First-principles data

Cl6 Cr1 Cs1 Nb1 in No. 9 by r²SCAN+U+rVV10 → calculated minimum direct energy gap 0.66 eV
As2 Ba2 Mn4 Se3 in No. 119 by r²SCAN+rVV10 → magnetic moment 0.00 μB/atom
C6 Cd2 Fe1 N6 in No. 162 by DFT (r2SCAN) → ΔHf 0.15 eV per atom
Eu2 K1 O10 Ta3 in No. 123 by DFT (r2SCAN) (remark: the magnetic order is undecided) → largest atomic magnetic moment 6.67 Bohr magnetons, magnetization 0.69 T, abs((N_↑ − N_↓)/(N_↑ + N_↓)) at EF 86 %, E(lowest non-FM order) − E(FM) -1 meV per magnetic atom
B1 F4 Rb1 in No. 85, gap: HSE06 by the Bethe-Salpeter equation (on r²SCAN's bands, from HSE06's gap) → optical gap (first bright exciton, based on the HSE06 fundamental gap) 9.16 eV
Ge1 Mn2 Zn1 in No. 139 by DFT (r2SCAN) → ρ 7.32 g/cc, cohesive energy of the solid 3.08 eV per atom, total density of states (TDOS) at EF 0.36 per eV per atom
NiF3 in P321 by r²SCAN+U → largest atomic magnetic moment 1.61 Bohr magnetons, magnetization 0.26 T, E(lowest non-FM order) − E(FM) 3 meV per magnetic atom
Ca4 Fe1 O5 in No. 12 by r²SCAN+U → ΔHf -2.90 eV per atom
Cs3 Ir1 O5 in No. 140 by DFT (r2SCAN) → ρ 5.27 g/cc, cohesive energy of the solid 3.70 eV per atom
Ag1 Au1 F4 in No. 140 by the Bethe-Salpeter equation (on r²SCAN's bands) → BSE-calculated electron–hole binding energy of the lowest-lying spin-singlet exciton 2.114 eV, energy offset ΔE of the lowest optically bright exciton from the lowest singlet state 1156 meV, total oscillator strength density of the lowest-lying bright exciton 0.16 per nm³, oscillator strength of the first bright exciton along its strongest polarization direction 0.2 per nm³, singlet–triplet exchange splitting of the lowest exciton 453.1 meV
Bi1 Cl1 Te1 in No. 186 by r²SCAN+rVV10 → incompressibility 24 GPa [observed: bulk modulus = 29 GPa (hexagonal layered low-pressure phase, high-pressure powder XRD)]
C1 Mo2 Si2 Y1 in No. 123 by DFT (r2SCAN) → magnetic moment 0.00 μB/atom
As1 Cd2 I4 Tl3 in No. 115 by hybrid DFT (HSE06) → calculated minimum direct energy gap 1.36 eV
LiGe2N3 in Cmc21, start: r²SCAN by G0W0 from r²SCAN → min. Eg^dir (G0W0, r2SCAN start) 4.78 eV, Eg,dir − Eg (G0W0 on r2SCAN) 0.00 eV [observed: band gap = 4.16 eV]
Ca4 In6 Ni7 in No. 229 by DFT (r2SCAN) → ρ 6.51 g/cc, energy relative to the most stable decomposition products 163 meV/atom, cohesive energy of the solid 3.44 eV per atom, total density of states (TDOS) at EF 0.47 per eV per atom
Au1 Nb2 Ti1 in No. 40 by DFT (r2SCAN) → cell volume per atom 17.3 Å3/atom